DFT results

DFT-r2SCAN predicts that trigonal ordered Zr$_{0.25}$Ti$_{0.75}$As [P3m1, trigonal] has a bulk modulus of 126 GPa.
DFT-r2SCAN predicts that hexagonal Cr$_{5}$Ge$_{3}$C [P6$_{3}$/mcm, hexagonal] has a bulk modulus of 70 GPa.
DFT-r2SCAN predicts that hexagonal Nb$_{2}$Cu$_{3}$Al [P6$_{3}$/mmc, hexagonal] has a bulk modulus of 175 GPa.
DFT-r2SCAN gives ScNiIn [P-62m] a bulk modulus of 106 GPa.
r2SCAN+U gives monoclinic MgMnO(PO$_{4}$) [Cc, monoclinic] a bulk modulus of 118 GPa.
DFT-r2SCAN predicts that NbP [I41md] has a bulk modulus of 195 GPa. In the lab, NbP (I41md) shows a bulk modulus of 207 GPa (synchrotron XRD in a diamond anvil cell).
DFT-r2SCAN gives orthorhombic LuNiC$_{2}$ [Amm2, orthorhombic] a bulk modulus of 178 GPa.
DFT-r2SCAN gives Pd6PtBi2 [C2/m] a bulk modulus of 148 GPa.